{"compound": "CoSn4 (110) surface", "space_group": "Ccce, orthorhombic", "system": "5.4-Å-thick slab", "method": "PBEsol", "avg. NN distance r_NN [Å]": 2.536, "film thickness (nucleus to nucleus) [Å]": 3.548, "minimum atomic pair distance r_min [Å]": 2.494}
{"compound": "Al4NP2As", "space_group": "Pmm2, orthorhombic", "method": "HSE06", "remark": "doubtful", "calculated band gap E_g [eV]": 0.32}
{"compound": "ScNb2B6 (10-10) surface", "space_group": "P6/mmm, hexagonal", "system": "18.6-Å-thick slab", "method": "r2SCAN", "work function φ [eV]": 4.92}
{"compound": "ScPt2Si", "space_group": "Cmcm", "system": "(010) surface, 9.8 Å film", "method": "PBEsol", "γ_surf [J/m²]": 2.03}
{"compound": "Hg3SeTe2", "space_group": "Imm2", "system": "(010) surface, 13.6 Å film", "method": "HSE06", "calculated E_g^dir [eV]": 0.760}
{"compound": "rhombohedral BFO", "system": "Lu substituting for Bi (LuBi), 1 out of 8", "method": "PBEsol", "total spin moment per cell [μ_B]": 0.000, "largest single-site spin moment (m_max) [μ_B]": 3.529}
{"compound": "C15 TaV2", "system": "Ti substituting for vanadium (Ti_V), 1 out of 16", "method": "HSE06", "near-Fermi-level density of states (DOS, window half-width ≈ 0.4 eV) [states/eV per atom]": 1.062}
{"compound": "ZrAu2Ga (110) surface", "space_group": "Fm-3m, cubic", "system": "7.0-Å-thick slab", "method": "TASK", "remark": "doubtful", "near-Fermi-level density of states (DOS, window half-width ≈ 0.2 eV) [states/eV per atom]": 0.549}
{"compound": "Mg8Cu5AuGe2", "space_group": "C2/m, monoclinic", "method": "r2SCAN", "cell volume per atom [Å3/atom]": 16.2}
{"compound": "Ti3Pt4Si4", "space_group": "Immm, orthorhombic", "method": "HSE06", "calculated band gap E_g [eV]": 0.00}
{"compound": "Pd2In3", "space_group": "P-3m1, trigonal", "system": "Fe substituting for Pd (FePd), 1 out of 12", "method": "BEEF-vdW", "spin polarisation of the electronic states near the Fermi level [%]": -11.94, "total spin moment per cell [μ_B]": 2.009, "largest single-site spin moment (m_max) [μ_B]": 2.116}
{"compound": "spinel magnesium scandium selenide", "method": "HSE06", "calculated band gap E_g [eV]": 2.04, "observed": "optical gap = 2.3 eV (a weak edge, below a stronger one near 2.8 eV, at 295 K, from a Tauc plot of absorption, on a powder)"}
{"compound": "Ti2Sn", "space_group": "Cmcm", "system": "(001) surface, 8.9 Å film", "method": "r2SCAN+D3(BJ)", "near-Fermi-level density of states (DOS, window half-width ≈ 0.2 eV) [states/eV per atom]": 1.336}
{"compound": "TiSbTe", "space_group": "C2/m, monoclinic", "system": "neutral Ti-on-Te antisite defect (TiTe), supercell of 30 atoms", "method": "LDA", "remark": "doubtful: the average over energy may be far from the value at the Fermi level itself, and can even change the other way", "near-Fermi-level density of states (DOS, window half-width ≈ 0.4 eV) [states/eV per atom]": 0.540}
{"compound": "B3 magnesium telluride", "system": "Bi substituting for Mg (BiMg), 1 out of 16", "method": "PBEsol+D3(BJ)", "remark": "doubtful", "substitutional energy [eV]": 3.18}
{"compound": "Ag2Cu7", "space_group": "I4/mmm", "method": "LDA", "remark": "doubtful: it includes the strain energy of another functional's geometry", "formation energy from the elements [eV atom⁻¹]": 0.05}
{"compound": "RhNi3Al4", "space_group": "P4/mmm", "system": "(110) surface, 10.2 Å film", "method": "r2SCAN", "γ_surf [J/m²]": 1.81}
{"compound": "MgFe2P2O8", "space_group": "P1, triclinic", "system": "neutral interstitial Mg (Mg_i), 26-atom supercell, elemental reference states", "method": "PBEsol", "remark": "doubtful: a reported test of magnetic order or of stability may not show what is said of it", "formation energy E_f [eV]": -1.52}
{"compound": "Sr2PtZn", "space_group": "Amm2, orthorhombic", "system": "Ga substituting for Zn (GaZn), 1 out of 6", "method": "r2SCAN", "lattice parameter along the a axis [Å]": 4.420, "unit-cell edge length b [Å]": 4.551, "c [Å]": 11.39, "average bond length at the dopant site (2 nearest neighbors) [Å]": 2.530, "ΔV_atom/V_atom [%]": 0.206}
{"compound": "BiSbTe", "space_group": "Pnma, orthorhombic", "system": "Sn substituting for Sb (SnSb), 1 out of 8", "method": "r2SCAN", "lattice parameter along the a axis [Å]": 8.521, "unit-cell edge length b [Å]": 4.275, "c [Å]": 11.27, "average bond length at the dopant site (3 nearest neighbors) [Å]": 2.964, "ΔV_atom/V_atom [%]": -1.434}
{"compound": "La5Co2Te", "space_group": "Fmmm, orthorhombic", "system": "I substituting for Te (ITe), 1 out of 4", "method": "PET-MAD-S 1.6 (machine-learned potential)", "substitutional energy [eV]": 0.94}
{"compound": "CoNi3CuAl5", "space_group": "P4mm, tetragonal", "system": "Zn substituting for Ni (ZnNi) (site 1 of 3), 1 out of 12", "method": "PBEsol+DMFT", "highest long-lived on-site d-electron moment in the paramagnetic (PM) phase [μ_B]": 0.270, "largest instantaneous d-shell magnetic moment [μ_B]": 1.330}
{"compound": "Ag4Cu5", "space_group": "Cm, monoclinic", "system": "Co substituting for Cu (CoCu) (site 2 of 5), 1 out of 20", "method": "PBEsol", "near-Fermi-level density of states (DOS, window half-width ≈ 0.4 eV) [states/eV per atom]": 0.368, "spin polarisation of the electronic states near the Fermi level [%]": -17.96, "total spin moment per cell [μ_B]": 1.366, "largest single-site spin moment (m_max) [μ_B]": 1.391}
{"compound": "CaIrSn3", "space_group": "I4mm", "system": "neutral H interstitial, 25-atom cell, from the pure elements", "method": "r2SCAN", "formation energy E_f [eV]": -0.03}
{"compound": "TaMoReS6", "system": "nanosheet", "method": "HSE06", "ionization potential (IP) [eV]": 6.03}
{"compound": "SrMg2Pt", "space_group": "R3m, rhombohedral", "method": "r2SCAN", "lattice parameter along the a axis [Å]": 4.635, "c [Å]": 16.99, "density [g/cm3]": 5.223, "avg. NN distance r_NN [Å]": 2.836, "minimum atomic pair distance r_min [Å]": 2.681}
{"compound": "Au8Zn2Sn", "space_group": "C2/m", "method": "SevenNet-l3i5 (machine-learned potential)", "remark": "without LO-TO splitting", "maximum zone-center phonon frequency (no LO-TO splitting) [1/cm]": 145}
{"compound": "K2SnBr4", "space_group": "C2/m", "system": "(110) surface, 8.1 Å film", "method": "r2SCAN", "γ_surf [J/m²]": 0.12}
{"compound": "ZrMo4", "system": "slab model of the (100) surface, approximately 7 Å thick, {210} in cubic notation", "method": "HSE06", "calculated band gap E_g [eV]": 0.00}
{"compound": "InCdTiCl6", "space_group": "P312", "method": "PBEsol", "compression modulus [GPa]": 19}
{"compound": "KCr3O8", "space_group": "P-1", "system": "neutral Cr vacancy (6-fold site), 36-atom cell", "method": "PBEsol+DMFT", "highest long-lived on-site d-electron moment in the paramagnetic (PM) phase [μ_B]": 1.474, "largest instantaneous d-shell magnetic moment [μ_B]": 2.071}
{"compound": "CaPd2Sn", "space_group": "Pna21", "system": "(100) surface, 7.5 Å film", "method": "HSE06", "near-Fermi-level density of states (DOS, window half-width ≈ 0.2 eV) [states/eV per atom]": 0.435}